Calculated properties

In3GaN3As [Amm2] by GGA-PBEsol => volume 17.0 Å³ per atom
CdFeOTe [Cmmm] by GGA-PBEsol => volume 17.8 Å³ per atom
MgCd2Zn2Te5 [R3m] by MACE-MPA-0 (machine-learned potential) => volume 33.5 Å³ per atom
ordered GeS0.5Se0.5 [P21/c] by r2SCAN+rVV10 => volume 22.5 Å³ per atom
Ga4PAsSb2 [Cm], -3% biaxial strain in the (001) plane by MACE-MPA-0 (machine-learned potential) => volume 24.9 Å³ per atom
BeBrCl [Ima2], +1% uniaxial strain along [001] by r2SCAN+D3(BJ) => volume 24.3 Å³ per atom
27R-silicon carbide [R3m], -1.6% uniaxial strain along [1-100] by GGA-PBEsol => volume 10.2 Å³ per atom [observed: unstrained SiC (27-layer polytype, R3m): volume = 10.34 Å³/atom (diffraction)]
GeBi2SeTe3 [Imm2] by PET-OMat-S (machine-learned potential) => volume 35.3 Å³ per atom